DFT results

Q: What does N12-SX give for Ca2MgSbBi in Cmc2_1?
A: The calculated bandgap is 0.62 eV.

Task: estimate the HISS result for a (11-20) slab of VGaO2 (roughly 8 angstroms thick, using the ordered phase's crystallographic axes).
Answer: calculated bandgap 0.00 eV

Task: estimate the GGA-PBEsol result for the (10-11) surface of Pt7Ag6 in R-3m (9.0 Å film).
Answer: calculated bandgap 0.00 eV

Task: estimate the HSE06 hybrid DFT result for the (0 1 0) surface of ordered Mg0.4Cd0.4Zn0.2S in Cm (t_film = 6.0 Å).
Answer: calculated bandgap 3.46 eV

Task: estimate the HSE06 hybrid DFT result for CoTeBr in Pmmn.
Answer: calculated bandgap 0.00 eV

Task: estimate the HSE06 hybrid DFT result for the (0 1 0) surface of ordered Cs0.4Li0.6I in C2/m (t_film = 9.3 Å).
Answer: calculated bandgap 4.73 eV

Q: What does vdW-DF-cx give for a (101) slab of PtTe (thickness t ≈ 14 Å)?
A: The calculated bandgap is 0.00 eV.

Q: What does r²SCAN+D3(BJ)-ATM give for the (1 0 0) surface of GaAl2AsSb2 in I-4m2 (t_film = 8.5 Å)?
A: The calculated bandgap is 0.94 eV.

Q: What does GGA-PBEsol give for ordered In0.5Ga0.5N in Pmc2_1?
A: The calculated bandgap is 0.47 eV.
Experiment gives In0.5Ga0.5N (alloy, wurtzite, P63mc) a band gap of 1.75 eV (film, 295 K, optical absorption).

Task: estimate the HSE06 hybrid DFT result for the (0 1 0) surface of Y4Co4Ga in C2/m (t_film = 6.0 Å).
Answer: calculated bandgap 0.00 eV

Task: estimate the N12 result for In6AlGaAs2Sb6 in Cm.
Answer: calculated bandgap 0.00 eV

Task: estimate the GAM result for the (1 0 0) surface of BaNiO2 in Cmcm (t_film = 14.1 Å).
Answer: calculated bandgap 0.00 eV

Q: What does HSE06 hybrid DFT give for the (11-20) surface of Sc4InC2S in P-6m2 (t_film = 8.4 Å)?
A: The calculated bandgap is 0.00 eV.

Q: What does r2SCAN meta-GGA give for the (1 1 0) surface of fcc RuH (t_film = 9.8 Å)?
A: The calculated bandgap is 0.00 eV.

Q: What does GGA-PBEsol give for Sc2O in P-3m1?
A: The calculated bandgap is 0.00 eV.

Task: estimate the OFR2 result for the (110) surface of Pd2NiAu3Sn6 in C2/m (8.1 Å film).
Answer: calculated bandgap 0.00 eV

Task: estimate the HSE06 hybrid DFT result for the (11-20) surface of Ti4AuZnC2 in P-6m2 (6.1 Å film).
Answer: calculated bandgap 0.00 eV

Q: What does SCAN give for the (1 1 0) surface of SbPS4 in C222_1 (t_film = 5.4 Å)?
A: The calculated bandgap is 2.58 eV.

Task: estimate the HSE06 hybrid DFT result for the (1 1 0) surface of Ni3CuAl2 in P4/mmm (t_film = 4.1 Å).
Answer: calculated bandgap 0.00 eV

Task: estimate the HSE06 hybrid DFT result for the (0 1 0) surface of SrYAgSTe2 in Cmcm (t_film = 14.3 Å).
Answer: calculated bandgap 1.68 eV

Task: estimate the r²SCAN+rVV10 result for the (1 0 0) surface of Y2Ge5 in Pmmn (t_film = 9.7 Å).
Answer: calculated bandgap 0.00 eV

Task: estimate the HISS result for rock-salt TmAs.
Answer: calculated bandgap 0.00 eV

Q: What does HISS give for the (11-20) surface of RuRhCoAl in P3m1 (t_film = 5.4 Å)?
A: The calculated bandgap is 0.00 eV.

Q: What does HSE06 hybrid DFT give for the (101) surface of Fe2CoB2 in P4/mbm (7.6 Å film)?
A: The calculated bandgap is 0.00 eV.